First-principles data

Task: estimate the HSE06 result for Mg$_2$TeS [R3m].
Answer: calculated direct gap E$_g$^dir 2.36 eV

Task: estimate the r2SCAN+rVV10 result for CaMo$_6$Te$_8$ [R$\bar{3}$].
Answer: heat of formation -0.5 eV atom⁻¹

Q: What does r2SCAN, intrinsic part, bands filled at 300 K give for Y$_2$MgPd$_2$ [P4/mbm]?
A: The spin-Hall conductivity (SHC) at the r²SCAN level is 248 ħ/e S/cm.

Task: estimate the r2SCAN+rVV10 result for Ca$_3$Ta$_6$O$_{11}$ [P$\bar{3}$m1].
Answer: mass per unit volume 8.79 g cm⁻³, energy relative to competing phases 110 meV atom⁻¹ and E$_{coh}$ 7.19 eV atom⁻¹

Q: What does r2SCAN, for the best-conducting or the mean polarisation give for Ni5Zn2Sb [I4/mmm] (remark: above a zero of ε1 at 3.25 eV that is too damped to count)?
A: The E$_{pl}$ of the lowest plasmon mode (best-conducting or average polarization) is 16.80 eV.

Q: What does r2SCAN+rVV10 give for NbBe$_2$ [P6$_3$/mmc]?
A: The a-axis plasma energy ħω_p is 3.14 eV, the plasma energy along the b direction is 3.14 eV, the Drude plasma frequency for E ∥ c is 3.84 eV and the plasma frequency maximized over polarization directions is 3.84 eV.

Q: What does GGA-PBEsol give for Fe$_8$Rh [I4/mmm]?
A: The mean spin polarization of the phonon-limited electrical conductivity is 41 %, the max. current spin polarization P$_{max}$ over all directions (e–ph scattering only) is 43 %, the magnitude of the mean phonon-limited current spin polarization is 41 % and the ρ$_{el}$-ph (T = 300 K, lowest-resistivity direction) is 9.23 μΩ-cm.

Q: What does r2SCAN+U give for ilmenite nickel titanium trioxide [R$\bar{3}$]?
A: The magnetic moment is 0.0 μ_B/atom.
In experiments on it, the saturation moment per atom is 0.446 μB (in a saturating field, 1.5 K, pulsed-field magnetisation).

Task: estimate the AMSET without the carriers' screening of phonons (r2SCAN's bands fitted to HSE06's, with spin-orbit coupling) result for Ca3N2 [R-3c].
Answer: fraction of hole scattering due to polar phonons in the pure crystal at 600 K 88 %, p-type power factor anisotropy at 600 K (AMSET, best-axis peak over worst-axis value at the same doping) 1.4, AMSET best-axis power factor S²σ at optimal hole doping at 600 K 8.8 μW/(cm K²), electrical conductivity σ computed with AMSET for 10¹⁹ cm⁻³ hole doping at 600 K 2 S/cm and AMSET carrier mobility at a p-type doping level of 10¹⁹ cm⁻³ and T = 600 K 1 cm²/(V s)

Task: estimate the HSE06 result for NaBC [P63/mmc].
Answer: calculated direct gap E$_g$^dir 1.97 eV

Task: estimate the r2SCAN, with independent particles result for YAuSi [P63/mmc].
Answer: k (film, λ = 193 nm) 2.22, thin-film refractive index (n) at λ = 193 nm 1.46 and thickness giving an optical density (OD) of 3 at a wavelength of 193 nm 49 nm

Task: estimate the r2SCAN+U result for Cu2ZnB2O6 [P21/c].
Answer: atomic volume 10 Å³ per atom